Computed values

PBE0 predicts that InAl3As4 (I-42m) has an atomic volume of 24 Å^3/atom.

DFT-r2SCAN gives monoclinic Si4 Ti1 Zr3 (Cm) an atomic volume of 17 Å^3/atom.

rVV10 gives SnFBr (C2/m) (at 6 GPa) an atomic volume of 20 Å^3/atom.

N12 gives trigonal Ge7 Sn9 (P3m1) an atomic volume of 30 Å^3/atom.

DFT-HSE06 gives hexagonal Al1 B2 (P6/mmm) (uniaxial strain ε = +2.4% along [112̄0]) an atomic volume of 9 Å^3/atom.

DFT-PBEsol gives BeZnSe2 (P-4m2) an atomic volume of 20 Å^3/atom.

DFT-PBEsol predicts that Pb2CaSbBr2Cl (P4/mmm) has an atomic volume of 33 Å^3/atom.

PBEsol+D3(BJ) predicts that 1T-SnSe₂ (P3̄m1) has an atomic volume of 24 Å^3/atom. As measured, SnSe2 (P-3m1) has a volume of 25.74 Å³/atom (diffraction).

DFT-r2SCAN predicts that tetragonal Co4 Ge1 Mn3 (I4/mmm) (+0.8% equibiaxial strain in (100)) has an atomic volume of 12 Å^3/atom.

DFT-HSE06 predicts that half-Heusler LuPdBi (F4̄3m) has an atomic volume of 24 Å^3/atom.

r2SCAN+SOC predicts that hexagonal Bi1 Sb1 Sc2 (P6₃/mmc) has an atomic volume of 26 Å^3/atom.

DFT-HSE06 predicts that rutile SnO2 (P42/mnm) (-3.6% biaxial strain in the (100) plane) has an atomic volume of 12 Å^3/atom. When unstrained SnO2 (P42/mnm) is measured, the volume is 11.92 Å³/atom (diffraction).

DFT-r2SCAN predicts that trigonal Cu2 P2 Ti1 (P3̄m1) has an atomic volume of 14 Å^3/atom.

SevenNet-l3i5 (machine-learned potential) gives Sc2Mn2CoNi3 (Fmmm) (remark: doubtful: it relaxed to a cell whose proportions differ from the given one's by over 8%) an atomic volume of 14 Å^3/atom.

DFT-HSE06 predicts that tetragonal C1 La2 Ni1 Zn1 (P4/mmm) has an atomic volume of 21 Å^3/atom.

PBEsol+U gives cubic Al1 O4 Ta1 (F4̄3m) an atomic volume of 24 Å^3/atom. Measurements on Al1 O4 Ta1 (C2/m) find a volume of 11.73 Å³/atom (diffraction).

DFT-r2SCAN gives tetragonal Mg3 Y2 Zr1 (P4/mmm) an atomic volume of 26 Å^3/atom.

GFN1-xTB (tight binding) gives SiGe (P-6m2) (at 6 GPa) an atomic volume of 22 Å^3/atom.

optB88-vdW predicts that Pb3HgSe3Te (R3m) has an atomic volume of 30 Å^3/atom.

MACE-MPA-0+D3(BJ) (machine-learned potential) predicts that rhombohedral Cd1 Hg1 S7 Zn5 (R3m) has an atomic volume of 21 Å^3/atom.

DFT-r2SCAN gives Sc2S3 (R-3c) (+1.6% biaxial strain in the (11-20) plane) an atomic volume of 22 Å^3/atom.

DFT-r2SCAN predicts that hexagonal Al1 B8 Mo2 Ta1 (P6/mmm) has an atomic volume of 9 Å^3/atom.

PET-MAD-S 1.6 (machine-learned potential) predicts that rhombohedral LaAlO₃ (R3̄c) (+1.6% equibiaxial strain in (101̄0)) has an atomic volume of 11 Å^3/atom. As measured, unstrained LaAlO3 (R-3c) has a volume of 11.05 Å³/atom (diffraction).

DFT-PBEsol predicts that cubic In4 Pt1 (Pm3̄m) has an atomic volume of 27 Å^3/atom.